Experimentally, Al0.25In0.75P (alloy, P63mc) has a band gap of 2.05 eV (nanostructure, 300 K, cathodoluminescence). When ordered Al₀.₂₅In₀.₇₅P (space group P4̄3m, #215) is calculated with HSE06, the theoretical width of the largest electronic gap close to EF is 1.851 eV and the theoretical HOMO-LUMO gap is 1.851 eV.